Simulation summary

Crystal; Space group; Case; Functional; Remark; Volume [Å³ per atom]; experiment
monoclinic C8H10; P21/c; at 4 GPa; rVV10; -; 7.0; C8H10 (P21/c) at ambient pressure: volume 9.18 Å³/atom (160 K, diffraction)
monoclinic In5N3As2; C2; -; r2SCAN+D3(BJ)-ATM+SOC; -; 19.6; -
orthorhombic Zn5CdSnO8; Immm; -; rSCAN; -; 11.2; -
triclinic C14H4S12; P-1; -1% biaxial strain in the (001) plane; rVV10; -; 15.0; unstrained C14H4S12 (P-1): volume 15.67 Å³/atom (292 K, diffraction)
tetragonal USn; I41/amd; -; DFT (PBEsol); -; 23.6; -
tetragonal MnFe4Co2Pd; I4/mmm; -; r2SCAN meta-GGA; -; 12.4; -
rhombohedral Mn2Ti3AlS8; R-3m; -; r2SCAN+rVV10; -; 18.9; -
Hg5ZnS2Te4; P3m1; +1% uniaxial strain along [1-100]; SOGGA; -; 30.0; -
tetragonal HfZrTi2V2Ru2; P-4m2; -; HSE06 hybrid DFT; -; 16.6; -
hexagonal PuNi5; P6/mmm; -; r2SCAN meta-GGA; doubtful; 13.4; volume 13.62 Å³/atom (diffraction)
C4H3N3; Pc; at 1.5 GPa; r2SCAN+D3(BJ); -; 9.5; C4H3N3 (Pc) at ambient pressure: volume 10.74 Å³/atom (158 K, diffraction)
Sn2Cd3Se2Te3; Imm2; -; r2SCAN meta-GGA; -; 27.6; -
orthorhombic PdO2F; C2221; -1.5% biaxial strain in the (010) plane; r2SCAN meta-GGA; -; 11.2; -
rhombohedral Cu4Co8Sn3Si; R-3m; -; r2SCAN meta-GGA; doubtful; 12.4; -
Ca2CoPt3; R-3m; -; HSE06 hybrid DFT; not the ground state; 18.3; -
sinoite (Si2N2O); -; -; SevenNet-l3i5+D3(BJ) (machine-learned potential); -; 11.9; volume 11.76 Å³/atom (diffraction)
AlSF; P-1; -; HSE06+D3(BJ); -; 16.3; -
tetragonal Fe4CoMn3; P4/mmm; -; PET-OMat-S (machine-learned potential); -; 11.0; -
monoclinic Hf2Zr2Se7Te; Pm; -; r2SCAN+D3(BJ); -; 26.1; -
rhombohedral K5CuBi2; R-3m; -; HSE06 hybrid DFT; -; 38.2; -
tetragonal HfPd; P4/nmm; -; rev-vdW-DF2; -; 18.0; -
monoclinic Ir3Se2Te4; C2/m; -1.5% uniaxial strain along [100]; DFT (PBEsol); -; 21.9; -
Na2AuGaF6; C2/m; +1% biaxial strain in the (100) plane; PET-OMAD-S (machine-learned potential); -; 14.7; -
hexagonal SrAg3Al2; P6/mmm; -; r2SCAN meta-GGA; -; 20.7; -